Computed values

HSE gives YAlGeO5 (#55) (+1.5% (010) biaxial strain) a calculated lowest direct band-gap energy E_dir of 5.833 eV.
BEEF-vdW gives FrRb2Ag3Sb2 (#166) a calculated lowest direct band-gap energy E_dir of 1.385 eV.
GGA-PBEsol predicts that NaAuO2 (C2/m) has a calculated lowest direct band-gap energy E_dir of 1.557 eV.
HSE gives In2GaAlAs4 (I-42m) a calculated lowest direct band-gap energy E_dir of 1.062 eV.
Experimentally, Cd0.6Zn0.4Te (alloy, F-43m) has a band gap of 1.84 eV (film, 4.5 K, exciton photoluminescence plus binding energy). HSE gives ordered Cd0.6Zn0.4Te (#119) a calculated lowest direct band-gap energy E_dir of 1.815 eV.
HSE predicts that Al6P3AsSb2 (#156) (in the Ga6P3AsSb2 lattice) has a calculated lowest direct band-gap energy E_dir of 1.308 eV.
HSE predicts that Ag3AsS4 (#31) (at 1 GPa) has a calculated lowest direct band-gap energy E_dir of 1.746 eV.
HSE06+D3 predicts that C5H6N4O (#4) has a calculated lowest direct band-gap energy E_dir of 3.377 eV.
GGA-PBEsol gives YCoZn4 (#216) (at 7.5 GPa) a calculated lowest direct band-gap energy E_dir of 0.813 eV.
HSE predicts that Cd3MgZn2Se5Te (#8) has a calculated lowest direct band-gap energy E_dir of 1.863 eV.
HSEsol predicts that SnGe4Se3Te2 (#107) has a calculated lowest direct band-gap energy E_dir of 0.636 eV.
HSE gives Ba2Sc2O5 (P4/mmm) (at 6 GPa) (remark: doubtful: two programs disagree under PBEsol) a calculated lowest direct band-gap energy E_dir of 3.043 eV.
Experimentally, Cd0.25Zn0.75Se (alloy, F-43m) has a band gap of 2.46 eV (film, 15 K, photoluminescence). DD-RSH-CAM predicts that ordered Cd0.25Zn0.75Se (#121) has a calculated lowest direct band-gap energy E_dir of 2.524 eV.
HSE gives InNbP2O8 (#12) (at 6 GPa) a calculated lowest direct band-gap energy E_dir of 2.027 eV and an optical transition energy (median) of 7.758 eV.
HISS gives LiLuRhSb (#216) (in the LiScRhSb lattice) a calculated lowest direct band-gap energy E_dir of 1.530 eV and an orientationally averaged effective hole mass (harmonic average) of 0.222 m₀.
HSE predicts that Y3GaAl3P7 (#160) has a calculated lowest direct band-gap energy E_dir of 2.102 eV.
mBJ predicts that Mg3Cd3Se5Te (#156) has a calculated lowest direct band-gap energy E_dir of 1.677 eV.
r²SCAN gives YAuOTe (Cmme) (on the lattice of YAuOSe) a calculated lowest direct band-gap energy E_dir of 0.537 eV.
HSE06+D3 gives MnO3Cl (#36) (at 6 GPa) a calculated lowest direct band-gap energy E_dir of 2.795 eV.
RS-DDH predicts that wurtzite-derived Mg2PN3 (uniaxial strain ∥ [010]: -2.4%) has a calculated lowest direct band-gap energy E_dir of 6.518 eV.
evGW@r²SCAN predicts that monoclinic InNbO4 has a calculated lowest direct band-gap energy E_dir of 5.553 eV and an optical transition energy (median) of 9.602 eV.
HSE predicts that β-Zn2V2O7 (C2/m) has a calculated lowest direct band-gap energy E_dir of 3.687 eV.
HSE predicts that ScSiO (#166) has a calculated lowest direct band-gap energy E_dir of 1.464 eV, an orientationally averaged effective hole mass (harmonic average) of 0.776 m₀ and an optical transition energy (median) of 4.274 eV.
GLLB-SC predicts that Ba2NCl (#166) has a calculated lowest direct band-gap energy E_dir of 2.760 eV.